Calculated properties

LDA gives Hf3Zr4N7 (C2/m) (+2% biaxial strain in the (100) plane) a V/N of 12 Å3/atom.

PBEsol gives crednerite (MnCuO2) (remark: doubtful) a mean density of states in a window of roughly ±0.2 eV centred on EF of 0.101 states/eV per atom and a spin polarization near the Fermi level of 47.30 %.

PET-OMat-S (machine-learned potential) predicts that Al3CuAg (P3m1) has an E_form of -0.1 eV per atom.

PBE predicts that Zn5MgO6 (R3) has an electron band mass of 0.19 m_e.

PBE predicts that GaLiAsCl (I212121) (remark: doubtful) has a lowest zone-center optical phonon frequency (negative if imaginary) of 61.75 cm-1.

PET-OMAD-S (machine-learned potential) gives Mo2WNb (Pm) (+3% (001) biaxial strain) a V/N of 16 Å3/atom.

PBEsol predicts that ordered PbZr0.5Ti0.5O3 (P4mm) has a lowest zone-center optical phonon frequency (negative if imaginary) of -32.97 cm-1, a mean clamped-ion dielectric constant of 6.736, a direction-averaged n(0) of 2.595 and a birefringence (ne − no) of -0.081. In experiments on PbZr0.5Ti0.5O3 (alloy, P4mm), the refractive index is 2.54 (film, ellipsometry at 633 nm). In experiments on PbZr0.5Ti0.5O3 (perovskite, P4mm), the electronic permittivity is 5.64 (film, spectroscopic ellipsometry).

PBE gives a sheet of ordered Hf0.5Ti0.5SeTe (uniaxial strain εyy = -1.2%, y in-plane and ⊥ shortest lattice vector) a transverse in-plane strain ε_trans of 0.330 %.

r2SCAN predicts that In2YN3 (P-3m1) has a lowest zone-center optical phonon frequency (negative if imaginary) of 101.2 cm-1, a mean clamped-ion dielectric constant of 8.425 and a direction-averaged n(0) of 2.903.

MACE-MPA-0 (machine-learned potential) predicts that ordered ZnS0.5Se0.25Te0.25 (Pmm2) (-2% (010) biaxial strain) has a V/N of 23 Å3/atom.

PET-OMAD-S+D3(BJ) (machine-learned potential) predicts that orthorhombic silver(I) sulfate (-1% (100) biaxial strain) has a V/N of 13 Å3/atom. As measured, unstrained Ag2SO4 (Fddd) has a volume of 13.40 Å³/atom (diffraction).

PBEsol gives ZnSnPbSe3 (P3m1) (remark: doubtful: it includes the strain energy of another functional's geometry) an E_form of -0.4 eV per atom.

GFN1-xTB (tight binding) gives ZrSSe (C2/m) (+0.75% uniaxial deformation along [010]) (remark: doubtful: it relaxed to a cell whose proportions differ from the given one's by over 8%) a calculated band-gap energy of 0.2 eV. When ZrSSe (P-3m1) is measured, the band gap is 1.46 eV (single crystal, n-type, approximate).

MS2 predicts that IrRu5MoW (Amm2) (+3.6% [100]/[001] shear strain) has a mean density of states in a window of roughly ±0.2 eV centred on EF of 0.793 states/eV per atom, an E(ε) − E(0) of 11.18 meV/atom and a σ_shear of 7.112 GPa.

rigid-ion Morse (force field) gives ordered Ba0.8Sr0.2ZrO3 (Cmmm) (remark: without LO-TO splitting) an ω_max(Γ) of 892 cm-1.

LDA predicts that GeSi3C3Sn (Pm) (at 10 gigapascals) has a V/N of 13 Å3/atom.

SCAN gives AuZn3 (R-3m) a mean density of states in a window of roughly ±0.2 eV centred on EF of 0.257 states/eV per atom.

PBE0@PBE predicts that InTaO4 (indium orthotantalate) (Cmmm) (+2% (100) biaxial strain) has a calculated band-gap energy of 5.0 eV.

r2SCAN+D3(BJ) gives NbIn2SbO8 (Cm) (remark: doubtful: it includes the strain energy of another functional's geometry) an E_form of -2.0 eV per atom.

PBE predicts that a sheet of ordered TiS1.5Se0.5 (+2% uniaxial strain along the shortest lattice vector) (remark: doubtful) has an electron affinity (EA) of 5.9 eV.

PW91 predicts that Ge3Sb4 (P31c) (remark: doubtful: it includes the strain energy of another functional's geometry) has an E_form of 0.2 eV per atom.

LDA (VWN) predicts that Ni2PdIrSi4 (Pm) has a calculated band-gap energy of 0.0 eV.

r2SCAN gives K4SbTaO6 (P3) (remark: doubtful) a directionally averaged hole effective mass (harmonic mean) of 5.785 m_e.

PBEsol predicts that Li2PtF6 (lithium hexafluoroplatinate(IV)) (P42/mnm) (+1% (001) biaxial strain) has a calculated band-gap energy of 2.4 eV.